Calculated properties

r2SCAN meta-GGA gives tetragonal NaGaGe (P4/nmm, #129) (spin-paired calculation) a formation energy of -0.2 eV/atom. r2SCAN+rVV10 gives CsScF3 (P63/mmc) a formation energy of -3.4 eV/atom. r2SCAN meta-GGA predicts that rhombohedral Pt$_{4}$B (R3c, #161) has a formation energy of -0.1 eV/atom. r2SCAN meta-GGA predicts that monoclinic Rb$_{2}$ZnTiO$_{4}$ (Cc, #9) has a formation energy of -2.4 eV/atom. r2SCAN+rVV10 predicts that Lu2BiO2 (I4/mmm) has a formation energy of -2.9 eV/atom. r2SCAN+rVV10 gives monoclinic LuY$_{2}$ScCl$_{6}$ (Cm, #8) a formation energy of -2.2 eV/atom. HSE06 hybrid DFT predicts that lithium azide (LiN$_{3}$) (C2/m, #12) has a formation energy of 0.0 eV/atom. In experiments on it, the formation enthalpy is 10.8 kJ/mol (298 K). r2SCAN+D4 predicts that orthorhombic HgSO$_{4}$ (Pmn2$_{1}$, #31) has a formation energy of -1.2 eV/atom. Experiment gives HgSO4 (Pmn21) a formation enthalpy of -707.4 kJ/mol (powder, standard thermochemical table). r2SCAN+rVV10 gives tetragonal RbAlO$_{2}$ (I$\bar{4}$2d, #122) a formation energy of -2.8 eV/atom. r2SCAN meta-GGA predicts that orthorhombic CaZnSi$_{2}$ (Cmcm, #63) has a formation energy of -0.4 eV/atom. r2SCAN meta-GGA gives trigonal Zn$_{8}$I$_{2}$O$_{15}$ (P$\bar{3}$1m, #162) a formation energy of -1.0 eV/atom. r2SCAN meta-GGA gives tetragonal NiCuAl$_{2}$Si$_{2}$ (P$\bar{4}$m2, #115) a formation energy of -0.3 eV/atom.